CaTiCl6 (R-3) was studied in SCAN (remark: doubtful: it includes the strain energy of another functional's geometry), where its formation enthalpy equals -2.2 eV atom⁻¹.

CrF6 (R-3) (+1.5% biaxial strain in the (11-20) plane) was studied in rev-vdW-DF2 (remark: doubtful: two programs disagree under rev-vdW-DF2), where its volume equals 13 Å^3/atom.

Within MACE-MPA-0 (machine-learned potential), cubic niobium-three-tin (+3% biaxial strain in the (001) plane) is found to have a volume of 20 Å^3/atom. Experiment gives unstrained Nb3Sn (Pm-3n) a volume of 18.42 Å³/atom (diffraction).

Within HSEsol, ordered Na₀.₅Li₀.₅CaBr₃ (R3, #146) (on the lattice of NaLiCa2Cl6) is found to have a computed direct gap E_g,dir of 6.136 eV.

Within Stillinger-Weber (force field), ordered Hg₀.₇₅Zn₀.₂₅S₀.₅Te₀.₅ (P3m1, #156) (-2.4% biaxial strain in the (0001) plane) is found to have an E(ε) − E(0) of 8.798 meV/atom and a mean in-plane stress σ_∥ (positive = tensile) of -2.246 GPa.

Within HSE12, Y₂PdMn₃Al₄ (P-4m2, #115) is found to have a volume of 20 Å^3/atom.

Mg₄Pd₃Cu (Cmcm, #63) was studied in PET-MAD-S 1.6 (machine-learned potential), where its formation enthalpy equals -0.6 eV atom⁻¹.

PuS (plutonium monosulphide) (Pm-3m, #221) was studied in GGA-PBEsol, where its formation enthalpy equals -1.7 eV atom⁻¹. In the lab, PuS (Fm-3m) shows a formation enthalpy of -105 kcal/mol, or -2.2766 eV/atom (298 K).

GeH₂Cl₂ (C2/m, #12) was studied in MS0 (remark: doubtful), where its hole effective mass m_h* harmonically averaged over directions equals 3.644 m₀.

ordered Mg₀.₂₅Hg₀.₂₅Zn₀.₅Te (Amm2, #38) was studied in LAK, where its hole effective mass m_h* harmonically averaged over directions equals 0.191 m₀.

Within HSE, IrPb (Cmcm) is found to have a computed bandgap of 0.0 eV.

Within rVV10, Br (elemental bromine) (Cmce, #64) is found to have a volume of 31 Å^3/atom. Measurements on Br (Cmce) find a volume of 32.99 Å³/atom (170 K, diffraction).

Within B3PW91, Tl₂PdF₃Br (Amm2, #38) (+4.5% shear strain between [001] and [100]) is found to have a computed direct gap E_g,dir of 3.221 eV.

Within DFT-LDA, Ga₂Al₃NP₄ (R3m, #160) (remark: doubtful: the gap is so narrow that the bands may be inverted) is found to have a hole effective mass m_h* harmonically averaged over directions of 0.255 m₀.

V₂CrSi₆ (C222, #21) (+3% biaxial strain in the (100) plane, other dimensions held) was studied in r²SCAN, where its average distance from each atom to its closest neighbor equals 2.514 Å, its shortest bond length from Si to its first coordination sphere equals 2.504 Å and its longest Si–neighbour distance in the first coordination sphere equals 2.712 Å.

CoPd₃ (Pmmn, #59) (spins up-down-up-down) was studied in AM05, where its density of states within about 0.4 eV of the Fermi energy equals 1.596 states/eV per atom, its highest spin moment of any atom equals 2.182 μB and its relative energy vs. the run started with all spins parallel equals 176.8 meV per Co atom. When CoPd3 (phase not stated) is measured, the ordered moment is 1.92 μB (for Co, neutron diffraction).